{"compound": "tetragonal Th2SbO2I", "space_group": "No. 99", "method": "GGA-PBEsol", "computed energy gap between occupied and unoccupied states [eV]": 0.000}
{"compound": "hexagonal nickel(II) sulfide", "method": "GGA-PBEsol", "atomic volume [Å3/atom]": 13, "observed": "volume 13.60 Å³/atom (diffraction)"}
{"compound": "Hf6S10TeSe", "system": "sheet", "method": "PET-MAD-S 1.6 (machine-learned potential)", "mixing energy relative to isostructural Hf3S5Se and Hf3S5Te sheets [meV per atom]": -0.188}
{"compound": "monoclinic scandium aluminate", "space_group": "No. 12", "method": "MACE-MPA-0+D3(BJ) (machine-learned potential)", "atomic volume [Å3/atom]": 11, "observed": "ScAlO3 (Pnma): volume 9.30 Å³/atom (283 K, diffraction)"}